{"formula": "TiPtSi", "sg": "F-43m", "case": "(110) surface, 4.2 Å film", "xc": "PBE", "average nearest-neighbor distance ⟨dNN⟩ [Å]": 2.435, "separation of the film's two opposite outermost atomic planes [Å]": 1.970, "shortest interatomic distance [Å]": 2.414}
{"formula": "3C-carborundum", "case": "substitutional B impurity at the Si site (BSi), 1 out of 16", "xc": "PBE+D3(BJ)", "remark": "doubtful: it includes the strain energy of another functional's geometry", "substitutional energy [eV]": 2.41}
{"formula": "face-centered cubic metallic silver(001) slab", "case": "12.2 Å thick film", "lab value": "work function 4.64 eV (fcc, single crystal, (001) face)", "xc": "PBE", "work function φ [eV]": 4.25}
{"formula": "TaWGe₂Si₂", "sg": "C2/m", "xc": "PET-OMAD-S (machine-learned potential)", "atomic volume [Å³/atom]": 14.6}
{"formula": "sodium tetrathioarsenate(001) slab", "sg": "P4̄2₁c", "case": "18.0 Å thick film", "xc": "PBEsol", "remark": "doubtful: it includes the strain energy of another functional's geometry", "γ_surf [J/m2]": 0.31}
{"formula": "aluminum(III) oxide(112̄0) slab", "sg": "R3̄", "case": "9.6 Å thick film", "lab value": "bulk Al2O3 (R-3c): band gap 8.8 eV", "xc": "PBE0@PBE", "theoretical bandgap [eV]": 6.21}
{"formula": "Hf₂SSe₂Te", "case": "atomically thin sheet", "xc": "r2SCAN", "cell parameter a [Å]": 3.796, "lattice parameter b [Å]": 6.561, "average nearest-neighbor distance ⟨dNN⟩ [Å]": 2.638, "z_max − z_min of the atomic positions [Å]": 3.358, "average nearest-neighbor distance around Hf (CN = 6) [Å]": 2.693}
{"formula": "BeGeAs₂", "sg": "R3m", "xc": "PET-MAD-S 1.6 (machine-learned potential)", "B0 [GPa]": 67}
{"formula": "CaH₂O₂", "sg": "P3̄m1", "case": "atomically thin sheet, 2-layer-thick film", "xc": "vdW-DF-cx", "electron affinity χ [eV]": 0.81}
{"formula": "dicesium trisulfide", "sg": "Cmc2₁", "xc": "HSE06@PBE", "theoretical bandgap [eV]": 2.40}
{"formula": "intermetallic TaNb₃(110) slab", "sg": "Fm3̄m", "case": "4.6 Å thick film", "xc": "PBEsol", "electronic DOS in a window of about ±0.2 eV centered on the Fermi energy [states/eV per atom]": 1.343}
{"formula": "Bi₂Te₂S", "sg": "R3̄m", "case": "atomically thin sheet, 1 ML", "xc": "PBE+D3(BJ)", "average nearest-neighbor distance ⟨dNN⟩ [Å]": 3.009, "z_max − z_min of the atomic positions [Å]": 7.070, "cell parameter a [Å]": 4.225}
{"formula": "WMoS₂Se₂", "sg": "Cm", "case": "atomically thin sheet, 1 ML", "xc": "PBE+D3(BJ)", "hole effective mass mh* harmonically averaged over directions [mₑ]": 0.535}
{"formula": "magnesium manganese gallium arsenide MgMn₆Ga₃As₃", "sg": "P6̄m2", "xc": "PBE", "E_form [eV/atom]": -0.19}
{"formula": "Co2GeSi", "sg": "P21", "case": "(001) surface, 4.5 Å film", "xc": "PBE", "remark": "doubtful: it includes the strain energy of another functional's geometry", "γ_surf [J/m2]": 1.74}
{"formula": "scandium indium telluride ScIn₃Te₄", "case": "(100)-oriented slab, ≈8 Å thick, Te → Se substitution at the outermost Te sites", "xc": "PBE", "ionization potential (IP) [eV]": 5.41}